Calculated properties

r2SCAN meta-GGA gives TiVCu (P4/nmm) a maximum magnetic moment on an individual atom of 1.09 μB, a J_s of 0.00 T, an absolute spin polarisation at the Fermi level of 0.00 % and an energy change from FM to the most stable non-FM ordering of -16 meV per magnetic atom. r2SCAN meta-GGA gives Ti2Ge3Si (C2221) a G-modulus of 99 GPa and a modulus of elasticity in tension of 235 GPa. anisotropic Eliashberg theory in r2SCAN predicts that Ho5S4 (R-3m) has a r2SCAN superconducting critical temperature from the anisotropic Eliashberg equations of 1.9 K. r2SCAN+rVV10 predicts that Sc4O (Cmce) has a bulk elastic modulus of 82 GPa. strained cells' levels (r2SCAN, without spin-orbit coupling) predicts that SrIn2P2 (P6_3/mmc) has a conduction-band deformation potential of 5.4 eV. r2SCAN meta-GGA predicts that SrTeO4 (Pbcn) has a V/N of 15.4 Å^3/atom. In the lab, it shows a volume of 15.40 Å³/atom (295 K, diffraction). r2SCAN meta-GGA predicts that Mg2VO3 (P-3m1) has a V/N of 9.4 Å^3/atom. r2SCAN meta-GGA predicts that Ag2ZnIn2S5 (Cm) has an a-axis lattice thermal conductivity at 300 K (r2SCAN, phonon BTE) of 1.23 W m-1 K-1, a κ_ph(300 K) parallel to b from the Peierls–Boltzmann equation at the r²SCAN level of 1.88 W m-1 K-1, a phonon thermal conductivity along the c axis at 300 K from r2SCAN Boltzmann transport calculations of 0.99 W m-1 K-1, a thermal-conductivity-weighted median phonon mean free path at 300 K from r2SCAN BTE calculations of 19.7 nm, an isotopically pure average lattice thermal conductivity at 300 K (r2SCAN, BTE) of 1.39 W m-1 K-1 and a Γ_4ph/Γ_total of heat-carrying phonons at 300 K (r2SCAN, BTE) of 30.8 %. ensemble Monte Carlo (on r2SCAN's valleys corrected by HSE06) predicts that Ruddlesden-Popper Ba2SnO4 (bands: hse06, direction: fastest, kelvin: 228, field: 300, length: 50) has a maximum electron drift velocity (T = 228 K) of 1.79 10⁷ cm/s, an E-field to attain 90% of max. electron velocity (228 K) of 410 kV/cm, a 228 K electron velocity roll-off from the peak field E_p to 2E_p of 19 %, a 228 K electron drift velocity under an applied field of 300 kV/cm of 1.40 10⁷ cm/s, a mean electron energy ⟨E⟩ (F = 300 kV/cm, T = 228 K) of 0.080 eV and an electron ⟨v⟩ over the first 50 nm travelled at F = 300 kV/cm and T = 228 K of 1.37 10⁷ cm/s. r2SCAN+rVV10 predicts that LaNb7O12 (P2_1/c) has a theoretical density of 6.59 g/cm3, a decomposition energy ΔE_d (compound minus competing phases) of -17 meV per atom and a cohesive energy E_c of 7.14 eV per atom. r2SCAN+rVV10 gives β-Ag2Se(001) a γ_surf of 0.66 J/m2. r2SCAN meta-GGA gives Cu2MgSiTe4 (I-4) a r2SCAN high-frequency relative permittivity of 9.72.